InO(OH) (Pmn21): theory against experiment

### Band gap
| source | value | notes |
|---|---|---|
| PBE+D3 | 1.71 eV | calculated |
| TPSS | 2.17 eV | calculated |
| r2SCAN meta-GGA | 2.55 eV | calculated |
| AM05 | 2.00 eV | calculated |
| GW (G0W0 from PBEsol) | 3.39 eV | calculated |
| GW (G0W0 from r2SCAN) | 4.03 eV | calculated |
| B3LYP | 3.99 eV | calculated |
| DFT-LDA | 1.90 eV | calculated |
| mBJ | 3.92 eV | calculated |
| GGA-PBEsol | 1.97 eV | calculated |
| PW91 | 1.91 eV | calculated |
| HSE06 hybrid DFT | 3.54 eV | calculated |
| GW (G0W0 from PBE) | 3.02 eV | calculated |
| GGA-PBE | 1.75 eV | calculated |
| experiment | 3.7 eV | optical gap, at an unstated temperature, by diffuse reflectance, on a powder |

### Volume
| source | value | notes |
|---|---|---|
| HSE06 hybrid DFT | 10.03 Å³/atom | calculated |
| the RPA on the volume (on r2SCAN's orbitals) | 10.03 Å³/atom | calculated |
| DFT-LDA | 9.52 Å³/atom | calculated |
| GGA-PBE | 10.42 Å³/atom | calculated |
| WC | 10.04 Å³/atom | calculated |
| PET-MAD-S 1.6 (machine-learned potential) | 9.994 Å³/atom | calculated |
| HSE06+D3 | 9.81 Å³/atom | calculated |
| PET-OMat-S+D3(BJ) (machine-learned potential) | 10.22 Å³/atom | calculated |
| SevenNet-l3i5 (machine-learned potential) | 10.41 Å³/atom | calculated |
| PET-OMAD-S (machine-learned potential) | 9.937 Å³/atom | calculated |
| optB86b-vdW | 10.16 Å³/atom | calculated |
| r2SCAN meta-GGA | 10.03 Å³/atom | calculated |
| SevenNet-0+D3(BJ) (machine-learned potential) | 10.21 Å³/atom | calculated |
| GGA-PBEsol | 9.927 Å³/atom | calculated |
| experiment | 9.80 Å³/atom | diffraction |

### Density
| source | value | notes |
|---|---|---|
| HSE06+D3 | 6.26 g/cm³ | calculated |
| r2SCAN+rVV10 | 6.18 g/cm³ | calculated |
| HSE06 hybrid DFT | 6.12 g/cm³ | calculated |
| GGA-PBEsol | 6.182 g/cm³ | calculated |
| DFT-LDA | 6.389 g/cm³ | calculated |
| GGA-PBE | 5.889 g/cm³ | calculated |
| r2SCAN meta-GGA | 6.12 g/cm³ | calculated |
| optB86b-vdW | 6.04 g/cm³ | calculated |
| experiment | 6.25 g/cm³ | X-ray density |